Computed values

According to PBEsol, Ga4P3As (P3m1) (remark: without LO-TO splitting) has a highest zone-center phonon of 374 cm⁻¹.

According to optB88-vdW, Ca4TeSe3 (R-3m) (remark: without LO-TO splitting) has a highest zone-center phonon of 255 cm⁻¹.

At the PBEsol level, Mg2CdZnTe4 (P-4m2) (+1% (110) biaxial strain) (remark: without LO-TO splitting) shows a highest zone-center phonon of 287 cm⁻¹.

According to SevenNet-l3i5+D3(BJ) (machine-learned potential), CuC2N3 (Cmcm) (+2% biaxial strain in the (010) plane) (remark: doubtful: it relaxed to a cell whose proportions differ from the given one's by over 8%; without LO-TO splitting) has a highest zone-center phonon of 2416 cm⁻¹. Measurements on unstrained CuC2N3 (Cmcm) find a highest zone-centre phonon of 2294 cm⁻¹ (powder, Raman and infrared spectroscopy).

According to PBEsol, ZnHgO2 (C2/c) (-4.5% (001) biaxial strain, out-of-plane dimension fixed) (remark: without LO-TO splitting) has a highest zone-center phonon of 696 cm⁻¹.

According to MACE-MPA-0 (machine-learned potential), TaNi6Sn (P4/mmm) (remark: without LO-TO splitting) has a highest zone-center phonon of 246 cm⁻¹.

At the HSE06 level, ScAgSi (P-6m2) (remark: without LO-TO splitting) shows a highest zone-center phonon of 318 cm⁻¹.

At the PBEsol level, orthorhombic YAlO3 (-0.8% (001) biaxial strain) (remark: without LO-TO splitting) shows a highest zone-center phonon of 730 cm⁻¹.

According to PBEsol, Rb2PbCl6 (P-3m1) (in the Cs2PbCl6 lattice) (remark: without LO-TO splitting) has a highest zone-center phonon of 260 cm⁻¹.

According to PBEsol, cotunnite-type PbBr2 (Pnma) (remark: without LO-TO splitting) has a highest zone-center phonon of 145 cm⁻¹.

At the PET-MAD-S 1.6 (machine-learned potential) level, KSnAs (P3m1) (remark: without LO-TO splitting) shows a highest zone-center phonon of 206 cm⁻¹.

At the LDA level, chalcopyrite AgInSe2 (I-42d) (-4.5% [110] uniaxial strain) (remark: without LO-TO splitting) shows a highest zone-center phonon of 216 cm⁻¹. When unstrained AgInSe2 (I-42d) is measured, the highest zone-centre phonon is 219 cm⁻¹ (single crystal, polarised far-infrared reflectivity at room temperature).

According to MACE-MPA-0 (machine-learned potential), AgLi4NBr2 (R-3m) (remark: without LO-TO splitting) has a highest zone-center phonon of 594 cm⁻¹.

At the GFN1-xTB (tight binding) level, NbMoS4 (Amm2) (remark: doubtful: it relaxed to a cell whose proportions differ from the given one's by over 8%; without LO-TO splitting) shows a highest zone-center phonon of 375 cm⁻¹.

According to PET-MAD-S 1.6 (machine-learned potential), Cu3TaS3Te (R3m) (remark: without LO-TO splitting) has a highest zone-center phonon of 418 cm⁻¹.

At the PBEsol level, YTaN2O (Ima2) (remark: without LO-TO splitting) shows a highest zone-center phonon of 913 cm⁻¹.